First-principles data

MACE-MPA-0 (machine-learned potential) run on orthorhombic B4AlP4As (space group Imm2, orthorhombic) (remark: without LO-TO splitting) finished: highest zone-center phonon = 510 cm⁻¹
MACE-MPA-0 (machine-learned potential) run on tetragonal Ni2BaPAs (space group P4mm, tetragonal) (remark: without LO-TO splitting) finished: highest zone-center phonon = 307 cm⁻¹
PBE+D3(BJ) run on rhombohedral As2Te2Se (space group R3m, rhombohedral) (remark: without LO-TO splitting) finished: highest zone-center phonon = 209 cm⁻¹
GGA-PBE run on rock-salt NbC (space group Fm-3m, cubic), using the NbN cell parameters (remark: without LO-TO splitting) finished: highest zone-center phonon = 561 cm⁻¹; vs measured: unstrained NbC (Fm-3m): zone-centre TO phonon 17 THz, or 567 cm⁻¹ (zone-centre optical mode, TO and LO not distinguished)
PET-MAD-S 1.6 (machine-learned potential) run on hexagonal ZrMoN2 (zirconium molybdenum nitride) (space group P-6m2, hexagonal) (remark: without LO-TO splitting) finished: highest zone-center phonon = 527 cm⁻¹
r²SCAN run on monoclinic HfSe2 (hafnium selenide) (space group P21/c, monoclinic), -1% equibiaxial strain in (100) (remark: without LO-TO splitting) finished: highest zone-center phonon = 248 cm⁻¹
MACE-MPA-0 (machine-learned potential) run on tetragonal CuK3Cs2O2Te (space group P-4m2, tetragonal) (remark: without LO-TO splitting) finished: highest zone-center phonon = 600 cm⁻¹
GGA-PBE run on rock-salt CaS, -1.2% equibiaxial strain in (111) (remark: without LO-TO splitting) finished: highest zone-center phonon = 224 cm⁻¹; vs measured: unstrained CaS (Fm-3m): highest zone-centre phonon 229 cm⁻¹ (single crystal, infrared reflection)
LDA run on SnPbSSe (space group P3m1) (remark: without LO-TO splitting) finished: highest zone-center phonon = 212 cm⁻¹
MACE-MPA-0 (machine-learned potential) run on PtPd2 (space group I4/mmm) (remark: without LO-TO splitting) finished: highest zone-center phonon = 189 cm⁻¹
r²SCAN run on rock-salt AgCl (space group Fm-3m, cubic), +0.8% equibiaxial strain in (111) (remark: without LO-TO splitting) finished: highest zone-center phonon = 123 cm⁻¹; vs measured: unstrained AgCl (Fm-3m): highest zone-centre phonon 105 cm⁻¹ (290 K, far-infrared reflection)
RPBE run on CaMg2Sb2 (space group P-3m1), on the lattice of CaMg2Bi2 (remark: without LO-TO splitting) finished: highest zone-center phonon = 225 cm⁻¹
vdW-DF run on hexagonal BAs (space group P63/mmc, hexagonal), +1.5% [11-20] uniaxial strain (remark: without LO-TO splitting) finished: highest zone-center phonon = 768 cm⁻¹; vs measured: unstrained BAs (zinc blende, F-43m): highest zone-centre phonon 698 cm⁻¹ (single crystal, 294 K, Raman spectroscopy)
PET-OMAD-S (machine-learned potential) run on trigonal ZnSiN2 (space group P3m1, trigonal) (remark: without LO-TO splitting) finished: highest zone-center phonon = 999 cm⁻¹
PW91 run on antifluorite Mg2Ge (remark: without LO-TO splitting) finished: highest zone-center phonon = 249 cm⁻¹
PBEsol+D3(BJ) run on SnGeO4 (space group Cmmm) (remark: without LO-TO splitting) finished: highest zone-center phonon = 781 cm⁻¹
PET-OMat-S (machine-learned potential) run on trigonal B3PAsSb (space group P3m1, trigonal) (remark: without LO-TO splitting) finished: highest zone-center phonon = 761 cm⁻¹
SevenNet-0+D3(BJ) (machine-learned potential) run on cubic Sn3N4 (tin nitride) (space group I-43d, cubic) (remark: without LO-TO splitting) finished: highest zone-center phonon = 672 cm⁻¹
PET-OMAD-S (machine-learned potential) run on Cd5S4Se (space group Cm) (remark: without LO-TO splitting) finished: highest zone-center phonon = 289 cm⁻¹
GGA-PBE run on tetragonal Pb3SnTi2O9 (lead tin titanium oxide) (space group P4mm, tetragonal) (remark: without LO-TO splitting) finished: highest zone-center phonon = 854 cm⁻¹
GFN1-xTB (tight binding) run on SnSi3Ge4 (space group P-4m2), +1.6% uniaxial strain along [001] (remark: without LO-TO splitting) finished: highest zone-center phonon = 339 cm⁻¹
GGA-PBE run on orthorhombic ZnCdSSe (space group Pmm2, orthorhombic), -1.6% [001] uniaxial strain (remark: without LO-TO splitting) finished: highest zone-center phonon = 254 cm⁻¹
r²SCAN run on tetragonal TaNbC2 (tantalum niobium carbide) (space group P4/mmm, tetragonal), -0.75% [110] uniaxial strain (remark: without LO-TO splitting) finished: highest zone-center phonon = 597 cm⁻¹
PET-OMat-S (machine-learned potential) run on rhombohedral YPt3B (yttrium platinum boride) (space group R-3m, rhombohedral) (remark: without LO-TO splitting) finished: highest zone-center phonon = 431 cm⁻¹